Q: What does PBE+D3(BJ) give for CaSn2ZnO4 (I4mm) (+2% biaxial strain in the (001) plane)?
A: The strain perpendicular to the (001) plane is -3.152 %.

Task: estimate the PBEsol result for Li5Cl4Br (I4/mmm, #139) (at 4 GPa).
Answer: electron effective mass m* 0.43 mₑ

Task: estimate the PBE+U result for RbKCoF5 (C2/m, #12).
Answer: formation energy per atom -2.70 eV per atom

Q: What does LDA give for Ti4In2CO (P-3m1, #164) (-1.5% biaxial strain in the (0001) plane, other dimensions held)?
A: The mean density of states in a window of roughly ±0.2 eV centred on EF is 0.513 states/eV per atom.

Q: What does r²SCAN+rVV10 give for Ti6GaSb (P-6m2) (at 5 GPa)?
A: The mean density of states in a window of roughly ±0.2 eV centred on EF is 0.905 states/eV per atom.

Experiment gives BaPbO3 (C2/m) a volume of 15.47 Å³/atom (diffraction).
Q: What does MACE-MPA-0 (machine-learned potential) give for cubic barium plumbate (Pm-3m, #221)?
A: The mean atomic volume is 16.5 A^3/atom.

Task: estimate the rev-vdW-DF2 result for TiAl (Cmmm).
Answer: mean density of states in a window of roughly ±0.2 eV centred on EF 0.903 states/eV per atom

Task: estimate the r2SCAN result for LaPtGe (I41md).
Answer: mean atomic volume 23.0 A^3/atom

Q: What does PBE give for Cd2Hg4S3Te3 (P3m1, #156)?
A: The theoretical energy band gap is 0.00 eV.

When unstrained NbP (tetragonal, I41md) is measured, the density is 6.5 g/cm³ (298 K). When unstrained NbP (β, NbAs type, I41md) is measured, a = 3.334, c = 11.378 Å.
Task: estimate the PBEsol result for niobium monophosphide (NbP) (I4_1md, #109) (+1% biaxial strain in the (001) plane).
Answer: unit-cell edge length a 3.354 Å, lattice parameter c 11.20 Å, density 6.534 g cm⁻³, average nearest-neighbor distance 2.526 Å, distance from niobium to the closest atom in its first coordination shell 2.526 Å and largest Nb–ligand distance in the first coordination shell 2.540 Å

Task: estimate the PBE result for In2Al2PAs3 (R3m, #160).
Answer: theoretical Eg^dir 0.654 eV

Experiment gives unstrained ZrO2 (P21/c) a volume of 11.88 Å³/atom (diffraction).
Task: estimate the rigid-ion Morse (force field) result for monoclinic zirconium oxide (-1% uniaxial strain along [001]).
Answer: mean atomic volume 11.7 A^3/atom